Computed values

According to PBE0, tetragonal InScN2 (P4/mmm) (under +2.4% shear between [001] and [110]) has a calculated smallest direct gap of 2.747 eV.

At the GGA-PBEsol level, Al3P2N (Cmc21) shows a volume of 16 Å³ per atom.

In experiments on TaC (Fm-3m), the volume is 11.04 Å³/atom (diffraction). According to vdW-DF-C09, WC-type TaC has a volume of 11 Å³ per atom.

At the GGA-PBEsol level, LiCdAs (F-43m) (on the lattice of LiZnAs) shows a hole mass (harmonic mean over directions) of 0.102 m_e.

According to GFN1-xTB (tight binding), cubic BAs (under uniaxial strain of +1.5% in the [111] direction) has a mean electron mass of 0.36 electron masses.

In the lab, unstrained NiAs (P63/mmc) shows a volume of 14.07 Å³/atom (diffraction). At the GGA-PBEsol level, nickeline (NiAs) (P63/mmc) (+0.75% uniaxial strain along [0001]) shows a volume of 14 Å³ per atom.

At the GGA-PBEsol level, zincblende BeTe (at 4 GPa) shows a Poisson's ratio (Hill average) of 0.259, a longitudinal speed of sound in a polycrystal of 4.958 km/s, a transverse speed of sound in a polycrystal of 2.828 km/s and an elastic Debye temperature of 340.1 K.

At the PET-OMat-S (machine-learned potential) level, trigonal AlBNP (P3m1) (+1% strain along the [11-20] axis, no transverse cell relaxation) shows an energy relative to the unstrained cell of 1.068 meV/atom and a uniaxial stress, positive in tension of 3.078 GPa.

When HgF2 (Fm-3m) at ambient pressure is measured, the volume is 14.17 Å³/atom (diffraction). At the GGA-PBEsol level, cubic HgF2 (Fm-3m) (at 6 GPa) shows a volume of 14 Å³ per atom.

According to r²SCAN, trigonal Au3CsS2 (P-3m1) has a mean electron mass of 0.38 electron masses.

According to PBE+rVV10L, tetragonal Al4Ag (I4/mmm) has a volume of 17 Å³ per atom.

As measured, Rh2Sr (Fd-3m) has a density of 8.605 g/cm³ (Cu2Mg type (C15)) and a = 7.695 Å (MgCu2 type, sintered under argon). At the GGA-PBEsol level, cubic Laves phase Rh2Sr shows a density of 8.790 g/cm³, a mean distance to the nearest neighbour of 2.851 Å, a lattice constant a of 7.626 Å and a mean distance from the Rh site to its 6 nearest neighbours of 2.696 Å.

At the r²SCAN level, B1 MgO shows a mean electron mass of 0.35 electron masses.

According to PET-OMAD-S (machine-learned potential), rhombohedral CdPbSe2 (R-3m) has an elastic constant C44 of 28.98 GPa, a Poisson's ratio (Hill average) of 0.316, a longitudinal speed of sound in a polycrystal of 3.364 km/s, a transverse speed of sound in a polycrystal of 1.746 km/s and an elastic Debye temperature of 198.4 K.

According to GGA-PBEsol, tetragonal AlCo (P4/mmm) (cell parameters taken from TiAl) has a density of states within about 0.2 eV of the Fermi level of 1.528 states/eV per atom, a mean Fermi velocity of 2.323 10⁵ m/s, a spin polarisation near the Fermi level of -70.66 %, a largest spin moment on one atom of 0.795 μB, a Drude plasma energy (mean over directions) of 4.861 eV and a Drude plasma energy (in the basal plane) of 4.208 eV.

According to r²SCAN0, tetragonal TiPbO3 (P4mm) (+2.25% biaxial strain parallel to (001), zero out-of-plane strain) has a calculated smallest direct gap of 4.548 eV.

At the GGA-PBEsol level, monoclinic Ca6AsP2I3 (C2/m) shows a volume of 29 Å³ per atom.

Experimentally, unstrained BP (F-43m) has a band gap of 2.0 eV (298 K). At the GW (G0W0 from PBE) level, cubic BP (under uniaxial strain of -3% in the [111] direction) shows a calculated band gap of 1.6 eV.

According to HSE06@PBE, alpha-B6O ((0001) plane strained biaxially by -2%) has a calculated band gap of 2.9 eV.

At the r²SCAN level, tetragonal TiHfCN (P4/mmm) shows a bulk modulus of 269 GPa.

As measured, Na (Im-3m) has a = 4.22 Å (bcc). At the GGA-PBEsol level, Na (Im-3m) (remark: doubtful) shows a lattice constant a of 4.176 Å, a mean distance to the nearest neighbour of 3.617 Å, a shortest distance from Na to its first shell of neighbours of 3.617 Å and a longest distance from Na to its first shell of neighbours of 3.617 Å.

According to GGA-PBEsol, Cu4IBr3 (P-43m) has a bulk modulus of 53 GPa.

According to GGA-PBEsol, trigonal Ga2PSb (P3m1) has a density of 5.024 g/cm³, a mean distance to the nearest neighbour of 2.434 Å, a lattice constant a of 4.068 Å, a lattice constant c of 6.739 Å and a mean distance from the Ga site to its 4 nearest neighbours of 2.507 Å.

At the GGA-PBEsol level, Heusler ZrPd2Al (Fm-3m) shows a lowest optical phonon at the zone centre (negative if imaginary) of 70.03 cm⁻¹.

Measurements on MgB2 (P6/mmm) find a volume of 9.68 Å³/atom (diffraction). At the WC level, AlB2-type MgB2 shows a volume of 10 Å³ per atom.

According to vdW-DF-cx, cubic Cd2AgAu (Fm-3m) has a bulk modulus of 111 GPa.

At the r²SCAN level, cubic HfC (Fm-3m) (cell parameters taken from NbC) shows a density of states within about 0.2 eV of the Fermi level of 0.123 states/eV per atom, a Drude plasma energy (mean over directions) of 3.684 eV and a resistivity times mean free path, ρλ (mean over directions) of 27.57 10⁻¹⁶ Ω m².

At the GFN1-xTB (tight binding) level, trigonal B2NP (P3m1) shows a hole mass (harmonic mean over directions) of 0.366 m_e, a shear modulus (Hill average) of 174.3 GPa, a Young's modulus (Hill average) of 412.8 GPa, an elastic constant C11 of 435.3 GPa and an elastic constant C12 of 85.22 GPa.

According to GGA-PBEsol, YAlN2 (P3m1) (on the lattice of InAlN2) has a mean distance to the nearest neighbour of 1.931 Å and a mean distance from the Y site to its 4 nearest neighbours of 2.138 Å.

At the WC level, tetragonal HfH2 shows a density of states within about 0.4 eV of the Fermi level of 0.184 states/eV per atom.

According to SevenNet-0 (machine-learned potential), trigonal Sn2CuAu (P-3m1) has a shear modulus (Hill average) of 14.55 GPa, a Young's modulus (Hill average) of 41.00 GPa, an elastic constant C11 of 93.45 GPa, an elastic constant C12 of 73.72 GPa, an elastic constant C13 of 60.22 GPa and an elastic constant C33 of 102.5 GPa.

Measurements on unstrained HfB2 (P6/mmm) find a volume of 9.90 Å³/atom (diffraction). At the PET-OMAD-S (machine-learned potential) level, hexagonal HfB2 (under uniaxial strain of -0.8% in the [0001] direction) shows a volume of 10 Å³ per atom.